{"formula": "TiS2", "sg": "R-3m", "measured": "TiS2 (P-3m1): band gap = 0.3 eV (give or take 0.1, an indirect gap, at an unstated temperature, by angle-resolved photoemission, on a nearly stoichiometric sample)", "xc": "HSE06 hybrid DFT", "theoretical VBM–CBM gap [eV]": 0.65}
{"formula": "HfTiRh2Bi2", "sg": "Pm", "xc": "HSE06 hybrid DFT", "theoretical VBM–CBM gap [eV]": 1.24}
{"formula": "SbO(PO4)", "sg": "#19", "xc": "HSE06 hybrid DFT", "theoretical VBM–CBM gap [eV]": 4.65}
{"formula": "Ce2Th3O9", "sg": "#119", "xc": "HSE06 hybrid DFT", "theoretical VBM–CBM gap [eV]": 1.95}
{"formula": "Rh3SnH", "sg": "#221", "xc": "HSE06 hybrid DFT", "theoretical VBM–CBM gap [eV]": 0.00}
{"formula": "K3Np3SnSe8", "sg": "#166", "xc": "HSE06 hybrid DFT", "theoretical VBM–CBM gap [eV]": 0.00}
{"formula": "KSrBr3", "sg": "#148", "xc": "HSE06 hybrid DFT", "theoretical VBM–CBM gap [eV]": 5.81}
{"formula": "Sc2In3PuTe6", "sg": "C2/m", "xc": "HSE06 hybrid DFT", "theoretical VBM–CBM gap [eV]": 0.32}
{"formula": "La3SiO2N3", "sg": "Fmm2", "xc": "HSE06 hybrid DFT", "theoretical VBM–CBM gap [eV]": 2.45}
{"formula": "ordered CoGa0.25Al0.75", "sg": "#47", "xc": "r2SCAN meta-GGA", "theoretical VBM–CBM gap [eV]": 0.00}
{"formula": "SnS2", "sg": "R-3m", "measured": "SnS2 (P-3m1): band gap = 2.31 eV", "xc": "GW (G₀W₀@r2SCAN)", "theoretical VBM–CBM gap [eV]": 2.48}
{"formula": "ScHfNi4", "sg": "F-43m", "xc": "r2SCAN meta-GGA", "theoretical VBM–CBM gap [eV]": 0.00}
{"formula": "Li2TlMnBr6", "sg": "#148", "xc": "HSE06 hybrid DFT", "theoretical VBM–CBM gap [eV]": 1.38}
{"formula": "ZnPtTeO6", "sg": "P42nm", "xc": "HSE06 hybrid DFT", "theoretical VBM–CBM gap [eV]": 2.21}
{"formula": "RaBiBS4", "sg": "#12", "xc": "HSE06 hybrid DFT", "theoretical VBM–CBM gap [eV]": 2.75}
{"formula": "Rb2LiAuH4", "sg": "#70", "xc": "r2SCAN meta-GGA", "theoretical VBM–CBM gap [eV]": 2.55}
{"formula": "MnIn2IO8", "sg": "#65", "xc": "HSE06 hybrid DFT", "theoretical VBM–CBM gap [eV]": 2.45}
{"formula": "TmSI", "sg": "Pmmn", "xc": "HSE06 hybrid DFT", "remark": "4f levels left out", "theoretical VBM–CBM gap [eV]": 3.46}
{"formula": "Ba4Bi2S", "sg": "I4/mmm", "xc": "r2SCAN+rVV10", "theoretical VBM–CBM gap [eV]": 0.85}
{"formula": "MnIn2SnBr6", "sg": "#14", "xc": "r2SCAN+U+rVV10", "theoretical VBM–CBM gap [eV]": 2.44}
{"formula": "Tl2PbPaCl8", "sg": "Pmmm", "xc": "HSE06 hybrid DFT", "theoretical VBM–CBM gap [eV]": 3.08}
{"formula": "Na2TcO4", "sg": "#227", "xc": "r2SCAN meta-GGA", "theoretical VBM–CBM gap [eV]": 0.00}
{"formula": "K2Pt3PuO12", "sg": "R-3m", "xc": "HSE06 hybrid DFT", "theoretical VBM–CBM gap [eV]": 0.00}
{"formula": "C8H7CoN3O2S2", "sg": "#2", "xc": "HSE06 hybrid DFT", "theoretical VBM–CBM gap [eV]": 3.56}
{"formula": "Na3Eu(CO3)3", "sg": "#40", "xc": "HSE06 hybrid DFT", "theoretical VBM–CBM gap [eV]": 2.78}
{"formula": "La2GaSi3", "sg": "#25", "xc": "r2SCAN meta-GGA", "theoretical VBM–CBM gap [eV]": 0.00}
{"formula": "Sc12TiIn3", "sg": "#123", "xc": "r2SCAN meta-GGA", "theoretical VBM–CBM gap [eV]": 0.00}
{"formula": "NaBa2AlP3", "sg": "#12", "xc": "HSE06 hybrid DFT", "theoretical VBM–CBM gap [eV]": 0.85}
{"formula": "Mg2IrIn3", "sg": "#194", "xc": "r2SCAN meta-GGA", "theoretical VBM–CBM gap [eV]": 0.00}
{"formula": "MgSnP2O7", "sg": "P21/c", "xc": "r2SCAN meta-GGA", "theoretical VBM–CBM gap [eV]": 4.09}
{"formula": "C15H11ClO2", "sg": "#4", "xc": "HSE06 hybrid DFT", "theoretical VBM–CBM gap [eV]": 4.91}
{"formula": "Na4LaCe3S8", "sg": "R-3m", "xc": "HSE06 hybrid DFT", "theoretical VBM–CBM gap [eV]": 2.98}